MACE-MPA-0 (machine-learned potential) predicts that fluorite-type AuGa₂ has an average volume per atom of 19.9 Å³ per atom. In experiments on it, the volume is 18.57 Å³/atom (diffraction).
PBEsol gives NaInO₂ [R3̄m] (-2.25% uniaxial strain along [0001], other dimensions held) (remark: doubtful) a hole effective mass m_h* harmonically averaged over directions of 1.403 m0.